Calculated properties

According to MACE-MPA-0 (machine-learned potential), orthorhombic Cu-Mn compound Cu$_{3}$Mn (Pmmm) (remark: not the ground state) has an enthalpy of formation of 0.07 eV/atom.
According to PET-MAD-S 1.6 (machine-learned potential), orthorhombic tungsten ruthenium oxide WRuO$_{4}$ (Cmmm) has an average volume per atom of 10.9 Å3/atom.
According to GGA-PBEsol, cubic Rh-Al compound RhAl$_{2}$ (Fm$\bar{3}$m) has an average volume per atom of 16.4 Å3/atom.
At the GLLB-SC level, orthorhombic titanium hafnium oxide TiHfO$_{4}$ (Cmmm) (+1.6% (001) biaxial strain) shows an electron band mass of 1.20 m0.
According to PBE+D3, rhombohedral In$_{4}$GaP$_{3}$As$_{2}$ (R3m) (+1.2% (0001) biaxial strain) has an elastic strain energy of 2.856 meV per atom and an average in-plane stress (tensile positive) of 1.411 GPa.
According to rev-vdW-DF2, tetragonal SnGeO$_{2}$ (P4/nmm) ((001) biaxial strain, ε$_{∥}$ = +3%, ε$_{⊥}$ = 0) has a lowest optical-branch frequency at the BZ center (negative for an imaginary mode) of -125.9 cm⁻¹.
At the GFN1-xTB (tight binding) level, In4BP5 (Cm) (+1% biaxial strain in the (001) plane) shows an elastic strain energy of 1.490 meV per atom and an average in-plane stress (tensile positive) of 1.023 GPa.
At the GGA-PBEsol level, monoclinic Sr$_{3}$Ge$_{2}$As$_{4}$ (P2$_{1}$/c) shows a lattice parameter a of 7.591 angstrom, a cell length b of 18.41 angstrom, a unit-cell parameter c of 7.448 angstrom, a calculated density of 4.861 g/cm3, a mean nearest-neighbour distance of 2.666 angstrom and a lattice angle β of the conventional cell of 111.7 °. In the lab, Sr3Ge2As4 (P21/c) shows a = 7.625, b = 18.514, c = 7.47 Å (diffraction structure determination, on the paper's own axes).